Calculated properties

DFT-r2SCAN run on magnesium zinc oxide MgZn2O3 [I-4m2, #119], -1.5% biaxial strain in the (110) plane finished: lattice parameter along the a axis = 3.248 Å, cell parameter along the c axis = 13.36 Å, crystallographic density Dx = 4.790 g/cc, mean nearest-neighbour (NN) spacing = 1.965 Å, smallest first-neighbour distance of magnesium = 1.957 Å, maximum distance from Mg to its first-shell neighbors = 1.957 Å
r2SCAN+D3(BJ) run on aluminum sulfide Al2S3 [C2/m, #12] finished: lattice parameter along the a axis = 13.34 Å, cell length b = 3.679 Å, cell parameter along the c axis = 9.189 Å, crystallographic density Dx = 2.237 g/cc, mean nearest-neighbour (NN) spacing = 2.216 Å, conventional unit cell angle β = 98.50 °; vs measured: Al2S3 (wurtzite): density 2550 kg/m³
r2SCAN+D3(BJ) run on ordered Zr0.5Ti0.5Te2 [C2/m, #12], at 2 GPa finished: lattice parameter along the a axis = 14.48 Å, cell length b = 3.823 Å, cell parameter along the c axis = 6.654 Å, crystallographic density Dx = 6.579 g/cc, mean nearest-neighbour (NN) spacing = 2.788 Å, smallest first-neighbour distance of titanium = 2.774 Å
DFT-HSE06 run on gamma-CsPbI3 [Pnma], -1.6% uniaxial strain along [100] finished: lattice parameter along the a axis = 10.65 Å, cell length b = 4.883 Å, cell parameter along the c axis = 18.18 Å, crystallographic density Dx = 5.066 g/cc, mean nearest-neighbour (NN) spacing = 3.338 Å, smallest first-neighbour distance of cesium = 3.954 Å; vs measured: CsPbI3 (Pnma): a = 10.45, b = 4.796, c = 17.76 Å (single crystal, 295 K, single-crystal X-ray diffraction, on the paper's own axes)
DFT-r2SCAN run on BaLaAl2O6 [Fm-3m] finished: lattice parameter along the a axis = 7.694 Å, crystallographic density Dx = 6.215 g/cc, mean nearest-neighbour (NN) spacing = 2.083 Å
DFT-r2SCAN run on Mg2V2O7 [C2/m] finished: lattice parameter along the a axis = 6.378 Å, cell length b = 8.611 Å, cell parameter along the c axis = 4.940 Å, crystallographic density Dx = 3.290 g/cc, mean nearest-neighbour (NN) spacing = 1.773 Å, conventional unit cell angle β = 102.5 °; vs measured: Mg2V2O7 (triclinic, P-1): density 3.1 g/cm³
DFT-r2SCAN run on zirconium palladium phosphide ZrPd2P2 [P-3m1, #164] finished: lattice parameter along the a axis = 3.900 Å, cell parameter along the c axis = 6.285 Å, crystallographic density Dx = 7.342 g/cc, mean nearest-neighbour (NN) spacing = 2.438 Å
DFT-HSE06 run on SiC [C2/m, #12], -3.6% uniaxial strain along [100] finished: lattice parameter along the a axis = 9.741 Å, cell length b = 3.091 Å, cell parameter along the c axis = 5.609 Å, crystallographic density Dx = 3.188 g/cc, mean nearest-neighbour (NN) spacing = 1.727 Å, smallest first-neighbour distance of silicon = 1.877 Å; vs measured: unstrained SiC (6H, P63mc): density 3.211 g/cm³ (theoretical full density)
DFT-r2SCAN run on MnIn intermetallic [P6/mmm, #191] finished: lattice parameter along the a axis = 5.607 Å, cell parameter along the c axis = 4.697 Å, crystallographic density Dx = 6.613 g/cc, mean nearest-neighbour (NN) spacing = 2.820 Å, smallest first-neighbour distance of indium = 2.804 Å, maximum distance from In to its first-shell neighbors = 3.237 Å
DFT-r2SCAN run on TiRuAl2 intermetallic [F-43m, #216], at 12 GPa finished: lattice parameter along the a axis = 5.995 Å, crystallographic density Dx = 6.253 g/cc, mean nearest-neighbour (NN) spacing = 2.596 Å, smallest first-neighbour distance of ruthenium = 2.596 Å, maximum distance from Ru to its first-shell neighbors = 2.596 Å, change in cell volume = -5.866 %
DFT-HSE06 run on NaMgSbO4 [I-4, #82], at 20 GPa finished: lattice parameter along the a axis = 5.251 Å, cell parameter along the c axis = 5.770 Å, crystallographic density Dx = 4.864 g/cc, mean nearest-neighbour (NN) spacing = 1.906 Å, average distance from the Sb site to its 4 nearest neighbors = 1.860 Å
DFT-r2SCAN run on Ti4Co7Ni intermetallic [P2/m, #10], at 5 GPa finished: lattice parameter along the a axis = 4.620 Å, cell length b = 4.630 Å, cell parameter along the c axis = 6.539 Å, crystallographic density Dx = 7.867 g/cc, mean nearest-neighbour (NN) spacing = 2.434 Å, smallest first-neighbour distance of titanium = 2.696 Å